Computed values

wurtzite boron phosphide(10-10) surface, 16.5 Å thick
functional: PBE+D3(BJ)
IP: 4.89 eV

rutile-type silica(110) surface, 11.9 Å thick
functional: DFT (LDA)
IP: 8.27 eV
measured: SiO2 (amorphous): ionisation energy 9.4 eV

antimony selenide (Pnma), 2D sheet, number of layers: 3
functional: r2SCAN+D4
IP: 5.14 eV
measured: Sb2Se3 (orthorhombic, Pbnm setting, Pnma): ionisation energy 5.13 eV ((100) face, XPS valence band edge and secondary electron cut-off)

3R-MoS2 (R3m), sheet, 4 layers
functional: DFT (r2SCAN)
remark: doubtful
IP: 5.47 eV
measured: MoS2 (2H monolayer, P63/mmc): ionisation energy 6.02 eV (monolayer, UPS)

silicon(001) surface, film thickness: 13.6 Å, termination: H
functional: DFT (PBEsol)
IP: 4.90 eV

ordered AlTe0.5Se0.5, Bi_Se in a sheet, sublattice concentration 1/9
functional: PBE0@PBE
remark: doubtful
IP: 5.84 eV

Cs2LiVS4(100) surface (Fddd), 7.3 Å thick
functional: HSEsol
IP: 3.77 eV

ordered GeSe0.75S0.25, 2D sheet
functional: DFT (PBE)
IP: 4.58 eV

orthorhombic strontium zirconate(001) surface (Pnma), 8.6 Å thick
functional: HSE06@PBE
IP: 6.96 eV

alpha-Ga2O3 (R-3c), (0001) surface, 4.5 Å film
functional: rev-vdW-DF2
IP: 6.30 eV

zirconium silicate, slab model of the (001) surface, about 13 Å thick, with selenium in place of the outermost oxygen
functional: DFT (PBEsol)
IP: 4.77 eV

Hf2SSe3 (Pm), sheet, 3 layers
functional: r2SCAN+D3(BJ)
remark: doubtful
IP: 6.01 eV

tin dioxide(0001) surface (P3_221), 6.3 Å thick
functional: PBE+D3
IP: 7.62 eV
measured: SnO2 (P42/mnm): ionisation energy 7.9 eV

ordered Mg0.5Zn0.5Te(11-20) surface (R3m), 8.8 Å thick
functional: r2SCAN+D4
IP: 5.80 eV

Pb2CGe(11-20) surface (R3m), 4.1 Å thick
functional: DFT (PBEsol)
IP: 4.46 eV

AuGaTe2(11-20) surface (R3m), 8.9 Å thick
functional: DFT (PBE)
IP: 4.80 eV

orthorhombic tin selenide (Pnma), 2D sheet, number of layers: 3
functional: HSE06@PBE
IP: 4.62 eV
measured: SnSe (orthorhombic (GeS-type, Pnma)): ionisation energy 4.92 eV ((100) face, XPS secondary cut-off)

SnHfO3 (R-3), sheet, 1 layer
functional: DFT (r2SCAN)
IP: 5.83 eV

tetragonal bismuth oxybromide, 2D sheet, number of layers: 2
functional: rVV10
IP: 7.29 eV
measured: BiOBr (P4/nmm): ionisation energy 5.94 eV (as-prepared powder, UPS)

In2Al3P5 (Imm2), (100) surface, 6.0 Å film
functional: DFT (PBEsol)
IP: 5.52 eV

Sc2InN3(10-10) surface (P-3m1), 5.6 Å thick
functional: DFT (PBEsol)
IP: 3.95 eV

tetragonal silver gallium sulfide(110) surface, 10.2 Å thick
functional: HSE06+D3(BJ)-ATM
IP: 6.68 eV

beta-Si3N4 (P63/m), (0001) surface, 5.9 Å film
functional: RPBE
IP: 6.02 eV

CuPt-ordered GaAlAs2 (R3m), (11-20) surface, 16.1 Å film
functional: DFT (PBEsol)
IP: 5.14 eV